We ran DFT (r2SCAN) on α2-Ti3Al (remark: without LO-TO splitting) and found that its highest-frequency Γ mode without LO–TO splitting is 318 cm-1. We ran MACE-MPA-0 (machine-learned potential) on LiMg6InO8 in No. 123 (remark: without LO-TO splitting) and found that its highest-frequency Γ mode without LO–TO splitting is 642 cm-1. When LaZnSb2 in P4/nmm is calculated with DFT-LDA (remark: without LO-TO splitting), the highest-frequency Γ mode without LO–TO splitting is 159 cm-1. We ran DFT (PBEsol) on CsRbCl2 in No. 164 (+3% (0001) biaxial strain) (remark: without LO-TO splitting) and found that its highest-frequency Γ mode without LO–TO splitting is 134 cm-1. When CuAu-ordered Ga2PAs in P-4m2 is calculated with DFT (PBEsol) (remark: without LO-TO splitting), the highest-frequency Γ mode without LO–TO splitting is 344 cm-1. We ran DFT-LDA on 1T-HfSe2 (-3% (0001) biaxial strain) (remark: without LO-TO splitting) and found that its highest-frequency Γ mode without LO–TO splitting is 232 cm-1. We ran DFT-LDA on K2CdSe2O6 in No. 166 (remark: without LO-TO splitting) and found that its highest-frequency Γ mode without LO–TO splitting is 816 cm-1. When YAu2Tl in No. 225 is calculated with DFT (r2SCAN) (remark: without LO-TO splitting), the highest-frequency Γ mode without LO–TO splitting is 123 cm-1. We ran EAM (force field) on Pd3Fe in No. 12 (remark: without LO-TO splitting) and found that its highest-frequency Γ mode without LO–TO splitting is 233 cm-1. We ran DFT (PBE) on Ta2WN3 in No. 189 (remark: without LO-TO splitting) and found that its highest-frequency Γ mode without LO–TO splitting is 649 cm-1. We ran MACE-MPA-0 (machine-learned potential) on Ba2SrZr3O9 in P4/mmm (remark: without LO-TO splitting) and found that its highest-frequency Γ mode without LO–TO splitting is 775 cm-1. We ran DFT (PBE) on ScInN2 in No. 123 (-1.5% [001] uniaxial strain) (remark: without LO-TO splitting) and found that its highest-frequency Γ mode without LO–TO splitting is 519 cm-1. We ran MACE-MPA-0+D3(BJ) (machine-learned potential) on Li2BaTa2O7 in No. 139 (remark: without LO-TO splitting) and found that its highest-frequency Γ mode without LO–TO splitting is 786 cm-1. We ran DFT (PBE) on SnSi7 in Pm (remark: without LO-TO splitting) and found that its highest-frequency Γ mode without LO–TO splitting is 487 cm-1. We ran DFT (PBEsol) on PtSi in No. 198 (remark: without LO-TO splitting) and found that its highest-frequency Γ mode without LO–TO splitting is 318 cm-1. When MnZnO2 in No. 156 is calculated with rigid-ion Morse (force field) (remark: without LO-TO splitting), the highest-frequency Γ mode without LO–TO splitting is 606 cm-1. We ran DFT-LDA on tetradymite-type Sb2SeTe2 (-1.5% [11-20] uniaxial strain) (remark: without LO-TO splitting) and found that its highest-frequency Γ mode without LO–TO splitting is 183 cm-1. Experimentally, unstrained Sb2SeTe2 (rhombohedral tetradymite-type, R-3m) has a highest zone-centre phonon of 168 cm⁻¹ (300 K, polarised micro-Raman). When BaGeF6 in R-3m (+0.8% biaxial strain in the (0001) plane) is calculated with MACE-MPA-0 (machine-learned potential) (remark: without LO-TO splitting), the highest-frequency Γ mode without LO–TO splitting is 579 cm-1. When LiHg3O2 in No. 166 is calculated with SevenNet-l3i5 (machine-learned potential) (remark: without LO-TO splitting), the highest-frequency Γ mode without LO–TO splitting is 744 cm-1. When CaWO3 in Pm-3m is calculated with PET-OMAD-S (machine-learned potential) (remark: without LO-TO splitting), the highest-frequency Γ mode without LO–TO splitting is 703 cm-1. When ZnSiPSb in No. 25 is calculated with DFT (PBE) (remark: without LO-TO splitting), the highest-frequency Γ mode without LO–TO splitting is 397 cm-1. When SmO in Fm-3m (at 6 GPa) is calculated with DFT (PBE) (remark: without LO-TO splitting), the highest-frequency Γ mode without LO–TO splitting is 307 cm-1. We ran DFT (r2SCAN) on CoGe in Pm-3m (remark: without LO-TO splitting) and found that its highest-frequency Γ mode without LO–TO splitting is 182 cm-1. We ran DFT (r2SCAN) on hcp Co in P63/mmc (+1.6% biaxial strain in the (0001) plane, other dimensions held) (remark: without LO-TO splitting) and found that its highest-frequency Γ mode without LO–TO splitting is 107 cm-1.